Within GGA-PBEsol, Cu3Nb (space group I4/mmm) is found to have a volume of 12.9 Å³ per atom.
Within HSE, Ag2ZnSnSe3S (space group Cm) is found to have a volume of 25.7 Å³ per atom.
Mo4NbAl (space group P-3m1) was studied in r2SCAN+rVV10, where its volume equals 15.8 Å³ per atom.
CH5NO2 (space group Pc) (external pressure of 4 GPa) was studied in r2SCAN+D3(BJ)-ATM, where its volume equals 7.2 Å³ per atom.
Within DFT-LDA, Pb2SnSTe2 (space group P3m1) (at 3 GPa) is found to have a volume of 27.4 Å³ per atom.
AgCu2AsTe4 (space group I-42m) (+0.8% biaxial strain in the (001) plane) was studied in r2SCAN+D3(BJ), where its volume equals 27.6 Å³ per atom.
PbB2GeO6 (space group R-3) was studied in GGA-PBEsol, where its volume equals 11.0 Å³ per atom.
Within HISS, wolframite-type nickel tungstate (remark: not the ground state) is found to have a volume of 10.6 Å³ per atom. In experiments on it, the volume is 10.65 Å³/atom (diffraction).